Computed values

crystal & space group & theory & volume [Å³/atom] & experiment \\
\hline
ZnMn3O7 & R-3, #148 & r²SCAN & 11 & - \\
Ca2SnSiO4IBr & P-1, #2 & r2SCAN+rVV10 & 19 & - \\
PdBr2 & Pnnm, #58 & r²SCAN & 30 & PdBr2 (C2/c): volume 27.39 Å³/atom (diffraction) \\
CsCl-type PdIn & - & GGA-PBEsol & 17 & - \\
PtAuInBi & P21/m, #11 & r²SCAN & 23 & - \\
Mn2Fe3Co4 & I4/mmm, #139 & r²SCAN & 12 & - \\
TiV2Si & Ama2, #40 & r²SCAN & 14 & - \\
Ca4Sn4Te7Se & I4mm, #107 & r2SCAN+rVV10 & 31 & - \\
Fe5Co4Al & R-3m, #166 & r²SCAN & 11 & - \\
SbOF & P21/c, #14 & r2SCAN+D4 & 16 & SbOF (Pnma): volume 16.62 Å³/atom (diffraction) \\
MnV2O6 & Pbcn & r²SCAN & 10 & MnV2O6 (C2/m): volume 11.39 Å³/atom (diffraction) \\
LiCo4GaO8 & F-43m, #216 & r2SCAN+U & 9 & - \\
Sc2ZnC2 & I4/mmm, #139 & r²SCAN & 14 & - \\
In2TiS5 & P-1, #2 & r2SCAN+rVV10 & 22 & - \\
Rb9In4As7 & P-1 & r2SCAN+rVV10 & 35 & - \\
TaNbC2 & P63/mmc, #194 & r²SCAN & 11 & - \\
Cu2Ge3As2Te2 & Imm2, #44 & r2SCAN+rVV10 & 24 & - \\
Rb22Ca5O16 & Pm, #6 & r²SCAN & 23 & - \\
SrGa2O4 & Pnma & r²SCAN & 11 & SrGa2O4 (P21/c): volume 14.42 Å³/atom (diffraction) \\
baddeleyite-type TiO2 & - & r²SCAN & 10 & volume 8.68 Å³/atom (diffraction) \\
zinc blende ScN & - & HSE & 14 & ScN (Fm-3m): volume 10.94 Å³/atom (diffraction) \\
ZnRuS4 & P21/c, #14 & HSE & 16 & - \\
Ra2SiO4 & C2/m, #12 & r²SCAN & 18 & - \\
Y3ZrO & Pm-3m, #221 & r²SCAN & 23 & - \\
OF2 & Aea2 & PBE0 & 20 & - \\
NaTl6In7S14 & R-3, #148 & r²SCAN & 24 & - \\
TaBO4 & I41/amd & r²SCAN & 9 & volume 8.82 Å³/atom (diffraction) \\
Er10Pb4C3 & I4/mmm, #139 & r²SCAN & 24 & - \\
EuNiIn4 & Cmcm & r²SCAN & 23 & - \\
Lu2Br5Cl & Pnc2, #30 & r²SCAN & 33 & - \\
NaMg5CdInO8 & P1 & r²SCAN & 10 & - \\
Be2(NH3)B2N2F4 & P1, #1 & r2SCAN+rVV10 & 10 & - \\